{"formula": "Zn2Ge3O8", "sg": "P4332", "xc": "r2SCANh", "static dielectric constant κ": 9.2}
{"formula": "ScO2", "sg": "C2/m", "xc": "r²SCAN", "static dielectric constant κ": 12.6}
{"formula": "TiV3O9", "sg": "C2/m, #12", "xc": "r2SCAN+U, with HSE06's ε∞", "static dielectric constant κ": 24.4}
{"formula": "MgZn2Se3", "sg": "Cmc21", "xc": "HSEsol", "static dielectric constant κ": 8.1}
{"formula": "CuCdGaS3", "sg": "Cm, #8", "xc": "HSE06", "static dielectric constant κ": 9.2}
{"formula": "BaY2ZnO5", "sg": "I4/mcm, #140", "xc": "r²SCAN", "static dielectric constant κ": 24.5, "experiment": "BaY2ZnO5 (Pnma): static permittivity = 15.4 (ceramic, microwave frequency)"}
{"formula": "barium disilicate (BaSi2O5)", "sg": "C2/c, #15", "xc": "r2SCAN0", "static dielectric constant κ": 8.0, "experiment": "BaSi2O5 (Pnma): static permittivity = 6.7 (polycrystal, 92% dense, Hakki-Coleman resonator)"}
{"formula": "Bi2Si2O7", "sg": "C2/m, #12", "xc": "r2SCANh", "static dielectric constant κ": 18.0}